{"compound": "half-Heusler AsHfIr", "method": "PBEsol", "remark": "without LO-TO splitting", "highest-frequency Γ mode without LO–TO splitting [1/cm]": 179}
{"compound": "AuCu2PSe4", "space_group": "I-42m, No. 121", "system": "on the lattice of AgCu2PSe4", "method": "PBEsol", "remark": "without LO-TO splitting", "highest-frequency Γ mode without LO–TO splitting [1/cm]": 343}
{"compound": "CTe2", "space_group": "Pa-3, No. 205", "method": "rVV10", "remark": "without LO-TO splitting", "highest-frequency Γ mode without LO–TO splitting [1/cm]": 1052}
{"compound": "H5IrSr2", "space_group": "I4mm, No. 107", "method": "vdW-DF-C09", "remark": "without LO-TO splitting", "highest-frequency Γ mode without LO–TO splitting [1/cm]": 1931}
{"compound": "AsGaIn3P3", "space_group": "Cm, No. 8", "system": "-1.2% biaxial strain in the (001) plane", "method": "PET-MAD-S 1.6 (machine-learned potential)", "remark": "without LO-TO splitting", "highest-frequency Γ mode without LO–TO splitting [1/cm]": 354}
{"compound": "AlAuBa2O4", "space_group": "P4/mmm, No. 123", "method": "PBEsol", "remark": "without LO-TO splitting", "highest-frequency Γ mode without LO–TO splitting [1/cm]": 631}
{"compound": "AuTi4Zn", "space_group": "P4/mmm, No. 123", "method": "PET-OMat-S (machine-learned potential)", "remark": "without LO-TO splitting", "highest-frequency Γ mode without LO–TO splitting [1/cm]": 293}
{"compound": "Cs2O6OsSr", "space_group": "Fm-3m, No. 225", "method": "r2SCAN+D3(BJ)", "remark": "without LO-TO splitting", "highest-frequency Γ mode without LO–TO splitting [1/cm]": 828}
{"compound": "Li4Sr3SnSiN6", "space_group": "Cm", "method": "MACE-MPA-0 (machine-learned potential)", "remark": "without LO-TO splitting", "highest-frequency Γ mode without LO–TO splitting [1/cm]": 730}
{"compound": "In2Se", "space_group": "C2/m", "method": "PET-OMat-S (machine-learned potential)", "remark": "without LO-TO splitting", "highest-frequency Γ mode without LO–TO splitting [1/cm]": 116}
{"compound": "Al3B2GaP6", "space_group": "P3m1, No. 156", "method": "PET-OMAD-S (machine-learned potential)", "remark": "without LO-TO splitting", "highest-frequency Γ mode without LO–TO splitting [1/cm]": 739}
{"compound": "Ag4Nb", "space_group": "I4/m, No. 87", "method": "HISS", "remark": "without LO-TO splitting", "highest-frequency Γ mode without LO–TO splitting [1/cm]": 182}
{"compound": "c-BN", "system": "+3.6% uniaxial strain along [001], other dimensions held", "measured": "unstrained BN (F-43m): highest zone-centre phonon 1054 cm⁻¹", "method": "r²SCAN", "remark": "without LO-TO splitting", "highest-frequency Γ mode without LO–TO splitting [1/cm]": 1005}
{"compound": "Ta2AlC", "space_group": "R-3m", "method": "PET-MAD-S 1.6 (machine-learned potential)", "remark": "without LO-TO splitting", "highest-frequency Γ mode without LO–TO splitting [1/cm]": 639}
{"compound": "AgCu5", "space_group": "Pmmm, No. 47", "method": "EAM (force field)", "remark": "without LO-TO splitting", "highest-frequency Γ mode without LO–TO splitting [1/cm]": 253}
{"compound": "Mo2SiGe", "space_group": "Pmmm", "method": "r²SCAN", "remark": "without LO-TO splitting", "highest-frequency Γ mode without LO–TO splitting [1/cm]": 347}